HSE06 predicts that a neutral vacancy on the tin sublattice in Cd2SnGeAs4 [I-42m] (supercell of 32 atoms) has a density of states within about 0.4 eV of the Fermi energy of 0.312 states/eV per atom.
r2SCAN gives the (100) surface of Al2PAs [Pmn21] (7.9 Å film) a conduction band minimum below the vacuum level of 3.76 eV.
r2SCAN gives a calcium atom occupying a vanadium lattice site in CsCl-type VRu (12.5% Ca doping) a cell parameter a of 3.037 Å, an average of the 8 shortest interatomic distances from the doping site of 2.742 Å and a volume change per atom of 5.154 %.
When LiSH (Ama2) is measured, the volume is 15.90 Å³/atom (diffraction). PBEsol gives LiSH [Ama2] an atomic volume of 15.2 Å³/atom.
LDA gives a bromine atom occupying a carbon lattice site in Ti3AlC [R-3m] (1 of 7 replaced) a density of states within about 0.4 eV of the Fermi energy of 0.863 states/eV per atom.
LDA gives a lead atom occupying a tin lattice site in Zr5Sn3P [P6_3/mcm] (1 of 12 replaced) (remark: doubtful: it includes the strain energy of another functional's geometry) a substitution energy of 0.74 eV.
HSE06 gives a sheet of PbGeI4 [C2/m] (3 layers) a theoretical electronic band gap of 2.83 eV.
HSEsol predicts that Co2AlGa [Fm-3m] has a theoretical electronic band gap of 0.00 eV.
MACE-MPA-0 (machine-learned potential) gives the (1 0 0) surface of orthorhombic AgAlO2 (film 5.3 angstroms in thickness) a surface formation energy of 0.55 J m-2.
PBEsol gives the (0 0 1) surface of Ti5MnPt6 [Immm] (film 11.8 angstroms in thickness) a net spin moment of 0.17 μB per atom.
r²SCAN+rVV10 gives Sn substituting for Ga in Hf4FeGa [P4/mcc] (1 in 4) a density of states within about 0.4 eV of the Fermi energy of 0.933 states/eV per atom.
BEEF-vdW gives the (0 1 0) surface of GeSi5 [P2_1/m] (7.7 Å thick hydrogen-passivated film) an ionization energy of 5.06 eV.